With r2SCAN, we obtain for CaAg6Sn2 (P4/mmm) a cell parameter a of 4.559 Å, a c-axis length of 9.281 Å, a theoretical density of 7.961 g/cm3 and an average nearest-neighbor distance of 2.861 Å. With HSE06, we obtain for Mo4ZrN4 (I4/m) a calculated band-gap energy of 0.00 eV. Calculations on TiPd7 (Fm-3m) (at 3 GPa) with LAK yield a V/N of 15.8 Å3/atom. With r2SCAN, we obtain for Ta3Cr5 (Cmmm) (-1.5% uniaxial strain along [010]) a V/N of 13.8 Å3/atom. Calculations on Rh2Co3 (Fmmm) (at 2.5 GPa) with r2SCAN yield a net magnetization of 1.45 μB per atom. Calculations on MgZnPI (Pmm2) with r2SCAN yield a theoretical density of 3.683 g/cm3, an average nearest-neighbor distance of 2.477 Å, a cell parameter a of 4.129 Å, a length of lattice vector b of 4.319 Å, a c-axis length of 6.258 Å and a mean Zn-site bond distance (CN = 2) of 2.280 Å. With PBEsol, we obtain for InNi3Sn3 (Cm) a formation energy per atom of -0.26 eV/atom. With MACE-MPA-0 (machine-learned potential), we obtain for VPb2 (P6222) (remark: not the ground state; doubtful: it relaxed to a cell whose proportions differ from the given one's by over 8%) a Voigt–Reuss–Hill shear modulus of 10.98 GPa, a VRH-averaged elastic modulus E of 30.26 GPa, an elastic stiffness constant C11 of 53.54 GPa, an elastic stiffness constant C12 of 33.52 GPa, an elastic stiffness constant C13 of 32.55 GPa and an elastic stiffness constant C33 of 70.94 GPa. With PBEsol, we obtain for TiNi2 (Fd-3m) an electronic density of states near the Fermi level (within about 0.2 eV) of 1.345 states/eV per atom, a Voigt–Reuss–Hill shear modulus of 97.11 GPa, a VRH-averaged elastic modulus E of 251.1 GPa, an elastic stiffness constant C11 of 307.0 GPa, an elastic stiffness constant C12 of 149.9 GPa and an elastic stiffness constant C44 of 111.9 GPa. With mBJ, we obtain for SrCa2WN4 (Pmn21) a calculated band-gap energy of 3.81 eV. With rVV10, we obtain for Nb2Re2S7Te (Pm) (+1% uniaxial strain along [010]) a reciprocal of the direction-averaged inverse hole effective mass of 1.032 mₑ, an energy relative to the unstrained structure of 1.032 meV/atom and a uniaxial stress (+ tensile, − compressive) of 1.639 GPa. Calculations on W4IrPt3 (Fmm2) (-1.6% uniaxial strain along [010]) with PBEsol yield a V/N of 14.8 Å3/atom. With mBJ, we obtain for In8P7As (Fmm2) a reciprocal of the direction-averaged inverse hole effective mass of 0.228 mₑ. Calculations on TaNbC2 (C2/m) with r2SCAN yield a formation energy per atom of -0.59 eV/atom. With HSE06, we obtain for Be2SnPbSb4 (I-4) an electronic density of states near the Fermi level (within about 0.2 eV) of 0.023 states/eV per atom. Calculations on Ir5Ag (P4/mmm) (on the lattice of Ir5Cu) with LDA yield an electronic density of states near the Fermi level (within about 0.2 eV) of 0.816 states/eV per atom. Calculations on manganese ditelluride (R-3m) (-1.6% biaxial strain in the (0001) plane) with rev-vdW-DF2 yield a strain perpendicular to the (0001) plane of 1.912 %. With PET-MAD-S 1.6 (machine-learned potential), we obtain for La2SbSe (Fd-3m) (+2.4% biaxial strain in the (001) plane) a V/N of 33.0 Å3/atom. With PBEsol+DMFT, we obtain for ScMnCu2 (P4/mmm) a largest paramagnetic-state d-shell local moment at long times of 2.629 Bohr magnetons and a largest instantaneous d-electron local moment of 2.983 Bohr magnetons. Calculations on Mg2Y3Al (P-3m1) with WC yield an electronic density of states near the Fermi level (within about 0.2 eV) of 0.961 states/eV per atom. With optPBE-vdW, we obtain for TiMo (C2/m) an electronic density of states near the Fermi level (within about 0.2 eV) of 1.303 states/eV per atom. Calculations on Mg3Hg3S4Te2 (P3m1) with r2SCAN yield a V/N of 27.4 Å3/atom. Calculations on YCuS2 (Pnma) with r2SCAN yield a V/N of 20.7 Å3/atom. In experiments on it, the volume is 21.06 Å³/atom (diffraction). With PBEsol, we obtain for scheelite-type yttrium orthovanadate (-1.2% biaxial strain in the (100) plane) an energy relative to the unstrained structure of 2.451 meV/atom and a mean in-plane normal stress in the tension-positive convention of -2.602 GPa. Calculations on NbPd6Cu (Amm2) with MS-B86bl yield an electronic density of states near the Fermi level (within about 0.4 eV) of 0.760 states/eV per atom. Calculations on GeBi2Se2Te2 (R-3m) with r2SCAN yield an electronic density of states near the Fermi level (within about 0.2 eV) of 0.398 states/eV per atom. Calculations on layered perovskite Ca3Ti2O7 (+1.5% biaxial strain in the (001) plane) with HSE06 yield a calculated band-gap energy of 3.95 eV. In the lab, unstrained Ca3Ti2O7 (Cmc21) shows a band gap of 3.94 eV (single crystal, 300 K, optical absorption). Calculations on Cs2NaSbO4 (I-4) (at 1 GPa) with HSE06+BSE yield an EB of the lowest-lying direct exciton of 1.382 eV, a lowest bright exciton energy of 3.822 eV and a n(589 nm) with excitonic effects of 1.850. With MACE-MPA-0 (machine-learned potential), we obtain for Ag2CaSiSSe3 (Cm) a Voigt–Reuss–Hill shear modulus of 7.81 GPa, a VRH-averaged elastic modulus E of 21.73 GPa, a νH of 0.392, a longitudinal sound velocity vl (polycrystalline) of 3.151 km/s, a polycrystalline transverse sound velocity of 1.329 km/s and an elastic-constant Debye temperature TD of 151.1 K. Calculations on Pd3Cd (Pm-3m) with PET-OMAD-S (machine-learned potential) yield an incompressibility of 157 GPa. With HSE06, we obtain for SrPb4Se4S (Immm) a calculated band-gap energy of 1.39 eV. Calculations on Pb2ZnSnTe4 (P4/mmm) (at 0.5 GPa) with PBEsol yield a V/N of 30.2 Å3/atom.